Calculated properties

Within LDA, lanthanum gallate (Pm-3m, No. 221) is found to have a mean electron effective mass of 0.58 electron masses.

Within r2SCAN+D3(BJ)-ATM, CCl2F3I (Cmce) (remark: doubtful) is found to have a mean electron effective mass of 3.37 electron masses.

HgLi₂Se₃SiTe (Cc, No. 9) was studied in r2SCANh (remark: doubtful: it includes the strain energy of another functional's geometry), where its energy relative to the Cm order equals -2.809 meV/atom.

KNaCu2S2 (Cm) (Cm order with 64% unlike pairs) was studied in PET-OMat-S (machine-learned potential), where its volume equals 20.3 Å³ per atom.

Within LDA, manganese tetraboride (Immm, No. 71) (magnetic moments in a 120° spiral) is found to have a density of states within about 0.4 eV of the Fermi level of 0.219 states/eV per atom, a largest spin moment on one atom of 0.494 μB and an energy relative to the parallel start of -4.394 meV per Mn atom.

4H-zinc sulfide (initial space group P63mc) was studied in r2SCAN, where its static dielectric constant equals 8.5. When ZnS (phase not stated) is measured, the static permittivity is 8.4 (low frequency).

BCaNPd (P4/nmm, No. 129) (+3% (110) biaxial strain) was studied in r2SCAN, where its strain normal to the (110) plane equals -1.321 %.

Within LDA, Fe₂Si₂U (I4/mmm, No. 139) (+1.5% (001) biaxial strain) is found to have a theoretical band gap of 0.00 eV. In experiments on unstrained Fe2Si2U (ThCr2Si2 type, I4/mmm), the band gap is 0 eV (a metal, no gap).

Within PBEsol, CdMg₂O₄Zn (Pm, No. 6) is found to have a shortest distance from Mg to its first shell of neighbours of 1.929 Å and a longest distance from Mg to its first shell of neighbours of 2.024 Å.

Ba₅Mg (Cmmm, No. 65) was studied in HISS, where its theoretical band gap equals 0.00 eV.

CoPt₃ (Pm-3m, No. 221) was studied in r2SCAN+rVV10 (remark: doubtful: the run may have ended in a false, metastable or unconverged electronic or spin state), where its net magnetic moment equals 0.82 μB per atom. As measured, CoPt3 (Pm-3m) has a saturation moment per atom of 0.7 μB.

Within rVV10, C₅H₁₂N₂S (P2₁/c, No. 14) (under an applied pressure of 2 GPa) (remark: doubtful: the cell isn't fully relaxed) is found to have a mean electron effective mass of 3.63 electron masses.

F₅FrMnTl (Pmmm, No. 47) was studied in HSE06 (remark: doubtful), where its mean electron effective mass equals 8.61 electron masses.

F₆K₂W (P-62m, No. 189) was studied in r2SCAN, where its volume equals 13.4 Å³ per atom.

Within vdW-DF3-opt1, C₇H₁₁NO₄ (P2₁, No. 4) (under an applied pressure of 1 GPa) is found to have a theoretical band gap of 4.53 eV.

Ga₂Ir₃Nb (P4/mmm, No. 123) (under an applied pressure of 5 GPa) was studied in PBEsol, where its density of states within about 0.2 eV of the Fermi level equals 0.277 states/eV per atom, its elastic constant C13 equals 223.4 GPa, its elastic constant C33 equals 410.4 GPa and its elastic constant C44 equals 138.0 GPa.

Cs2NaVI6 (P-3m1) was studied in PBEsol, where its volume equals 41.1 Å³ per atom.

Within PBEsol, Tl3PoF (Pm-3m) is found to have a bulk modulus of 33 GPa.

Within r2SCAN, CaSbAsO6 (P312) is found to have a theoretical band gap of 3.84 eV.

Sc3SbIn2F14 (Imm2) (at 5 GPa) was studied in sX-LDA, where its theoretical band gap equals 4.31 eV.

Mn₄NbO₉Ta (P3c1, No. 158) (using the Mg₄TaNbO₉ cell parameters) was studied in PBEsol, where its largest spin moment on one atom equals 4.371 μB.

Within r2SCAN, AgCuGeHgSe₄ (Ama2, No. 40) is found to have a density of states within about 0.4 eV of the Fermi level of 0.390 states/eV per atom.

Within SevenNet-0 (machine-learned potential), CaSSeY (P4mm, No. 99) is found to have a shear modulus (Hill average) of 31.13 GPa, a Young's modulus (Hill average) of 80.69 GPa, an elastic constant C11 of 104.5 GPa, an elastic constant C12 of 65.38 GPa, an elastic constant C13 of 29.23 GPa and an elastic constant C33 of 137.2 GPa.

Within LDA, alpha-aluminum is found to have a density of states within about 0.2 eV of the Fermi level of 0.407 states/eV per atom, a mean Fermi velocity of 14.32 10⁵ m/s, a shear modulus (Hill average) of 31.99 GPa, a Young's modulus (Hill average) of 85.14 GPa, a Poisson's ratio (Hill average) of 0.331 and a longitudinal speed of sound in a polycrystal of 6.639 km/s. Measurements on it find a shear modulus of 25 GPa (fcc, 298 K), a Young's modulus of 68.9 GPa (fcc), a Poisson's ratio of 0.345 (isotropic) and a longitudinal speed of sound of 6.42 km/s (298 K).

Within PBEsol, BaSrFe2O6 (P4/mmm) is found to have a formation energy of -2.07 eV per atom.

GaPdV₆ (Pm-3, No. 200) (using the Cr₆PdGa cell parameters) was studied in r2SCAN, where its mean distance to the nearest neighbour equals 2.357 Å and its mean distance from the V site to its 14 nearest neighbours equals 2.662 Å.

Co₆Rh (C2/m, No. 12) was studied in r2SCAN, where its net magnetic moment equals 1.74 μB per atom.

Bi₃Pd₈SbSr₄ (Fmm2, No. 42) (-3% (010) biaxial strain) was studied in r2SCAN, where its density of states within about 0.4 eV of the Fermi level equals 0.446 states/eV per atom, its energy relative to the unstrained cell equals 13.45 meV/atom and its mean in-plane stress, positive in tension equals -2.961 GPa.

Fe2CoMn3 (P2/m) (at 4 GPa) was studied in PBEsol, where its lattice constant a equals 4.212 Å, its lattice constant b equals 2.412 Å, its lattice constant c equals 5.933 Å, its density equals 9.243 g/cm³, its mean distance to the nearest neighbour equals 2.404 Å and its shortest distance from Mn to its first shell of neighbours equals 2.404 Å.

Within PET-OMat-S (machine-learned potential), Cu₆HfY₂ (P6/mmm, No. 191) is found to have a volume of 17.1 Å³ per atom.

Within PET-MAD-S 1.6 (machine-learned potential), CaK₂Se₄Ti (P2/m, No. 10) is found to have a volume of 26.8 Å³ per atom.

C7H9NO2S (P1) (at 1 GPa) was studied in DD-RSH-CAM, where its theoretical band gap equals 6.93 eV.